## Al$_{3}$As$_{3}$InSb (P3m1)
r2SCAN+SOC results
electron band mass: 0.12 mₑ

## CaMg2Cu2 (I4/mmm)
PBEsol results
DOS within ~0.2 eV of E$_{F}$: 0.480 states/eV per atom
arithmetic mean of the Voigt and Reuss shear moduli: 21.67 GPa
Hill-averaged Young's modulus: 57.04 GPa
elastic stiffness constant C$_{11}$: 66.66 GPa
elastic stiffness constant C$_{12}$: 42.46 GPa
elastic stiffness constant C$_{13}$: 40.90 GPa

## tin silicide (Sn$_{3}$Si$_{5}$) (P-43m)
vdW-DF-cx results
harmonic mean of the directional hole effective masses: 0.152 mₑ
arithmetic mean of the Voigt and Reuss shear moduli: 39.75 GPa
Hill-averaged Young's modulus: 99.64 GPa
elastic stiffness constant C$_{11}$: 105.8 GPa
elastic stiffness constant C$_{12}$: 48.04 GPa

## hafnium niobium molybdenum oxide (HfNb$_{2}$MoO$_{6}$) (R3)
PET-OMat-S (machine-learned potential) results
remark: doubtful: it relaxed to a cell whose proportions differ from the given one's by over 8%
average volume per atom: 12.4 Å^3/atom

## BaCa2Mg (Fm-3m)
rev-vdW-DF2 results
DOS within ~0.2 eV of E$_{F}$: 0.768 states/eV per atom

## AcCs$_{2}$LaOS$_{3}$ (Pm)
PBEsol results
remark: doubtful
harmonic mean of the directional hole effective masses: 0.845 mₑ

## Al-Cu compound AlCu (P6/mmm), -2.4% uniaxial strain parallel to [1-100]
HSEsol results
average volume per atom: 14.6 Å^3/atom
lab value: unstrained AlCu (C2/m): volume = 14.03 Å³/atom (diffraction)

## HInS (P-1)
HSE06+D3(BJ) results
average volume per atom: 21.4 Å^3/atom

## gallium bismuth sulfide (GaBiS$_{2}$) (P2/c)
MS-B86bl results
DOS within ~0.2 eV of E$_{F}$: 0.119 states/eV per atom

## Sr-La-Zn compound SrLa$_{2}$Zn$_{3}$ (P4/mmm)
PET-MAD-S 1.6 (machine-learned potential) results
remark: without LO-TO splitting
ω$_{max}$(Γ): 121 cm⁻¹

## titanium nickel arsenide (TiNi$_{2}$As$_{2}$) (P-3m1)
HSE06 results
lowest optical phonon frequency at Γ (imaginary shown as negative): 86.13 cm⁻¹

## Ta-Nb-Pt compound Ta$_{2}$Nb$_{2}$Pt (Cm)
PET-OMat-S (machine-learned potential) results
arithmetic mean of the Voigt and Reuss shear moduli: 58.57 GPa
Hill-averaged Young's modulus: 159.6 GPa
ω$_{max}$(Γ) of the simulation cell: 213.4 cm⁻¹
alloy formation enthalpy from the C2/m parent compounds Nb$_{4}$Pt and Ta$_{4}$Pt: 1.296 meV/atom
Poisson's ratio (Hill): 0.362
v$_{L}$ (polycrystal): 4.400 km s⁻¹

## tungsten aluminum oxide (WAlO$_{4}$) (Cmmm), biaxial ε$_{∥}$ = +2%, (001) plane
r2SCAN results
lattice constant a: 6.460 Å
lattice parameter b: 6.768 Å
length of lattice vector c: 2.794 Å
mass density: 7.470 g/cm³
average nearest-neighbor distance ⟨d$_{NN}$⟩: 1.922 Å
minimum first-shell coordination distance d$_{min}$ of Al: 1.906 Å
lab value: unstrained WAlO4 (C2/m): density = 7.69 g/cm³ (single crystal)

## Al$_{2}$InNP$_{2}$ (Imm2)
r2SCAN results
S-wave velocity of the polycrystalline material: 3.863 km s⁻¹
Debye temperature from elastic constants: 486.3 K

## Cl$_{2}$O$_{2}$Pb$_{2}$Zn (C2/m)
r2SCAN+rVV10 results
harmonic mean of the directional hole effective masses: 1.042 mₑ

## KNaIn2Br4 (P2/m)
PBEsol results
average volume per atom: 32.8 Å^3/atom

## CdGeN$_{2}$ (I-4m2)
rev-vdW-DF2 results
DOS within ~0.2 eV of E$_{F}$: 0.127 states/eV per atom

## SeSr$_{3}$Te$_{2}$ (Immm)
AFQMC results
cohesive energy (E$_{coh}$): 4.183 eV atom⁻¹

## Hf-Ti-Os-Al compound HfTi$_{2}$Os$_{3}$Al$_{6}$ (Imm2)
r2SCAN results
mass density: 9.401 g/cm³
average nearest-neighbor distance ⟨d$_{NN}$⟩: 2.639 Å
lattice constant a: 4.360 Å
lattice parameter b: 13.08 Å
length of lattice vector c: 6.239 Å
average nearest-neighbor distance at the 14-coordinate Os site: 2.859 Å

## chalcopyrite As$_{2}$SnZn (I-42d)
HSE06 results
lowest optical phonon frequency at Γ (imaginary shown as negative): 66.35 cm⁻¹

## BaTe (P63/mmc)
evGW0@PBEsol results
calculated direct band gap: 2.700 eV

## Al$_{6}$As$_{2}$P$_{3}$Sb (P3m1)
PET-MAD-S 1.6 (machine-learned potential) results
lowest optical phonon frequency at Γ (imaginary shown as negative): 45.33 cm⁻¹
average lattice thermal conductivity at 300 K: 31.50 W/mK
phonon thermal conductivity perpendicular to the c-axis at 300 K: 39.81 W/mK
κ$_{L}$ along the c axis at 300 K: 14.88 W/mK
orientation-averaged phonon thermal conductivity at 300 K for isotopically pure material: 31.65 W/mK

## HTeY (P-6m2), -1.2% uniaxial strain parallel to [0001]
HSE06 results
calculated direct band gap: 2.206 eV

## Sr-Mg-Zn compound SrMgZn$_{5}$ (I-4m2)
OFR2 results
DOS within ~0.2 eV of E$_{F}$: 0.281 states/eV per atom